Calculated properties

formula  space group  method  cell volume per atom [A^3/atom]  observed
TiTaVC2  C2  r²SCAN+SOC  12.0  -
CsK2ScP2O8  P-3m1  PET-OMAD-S (machine-learned potential)  14.6  volume = 14.72 Å³/atom (293 K, diffraction)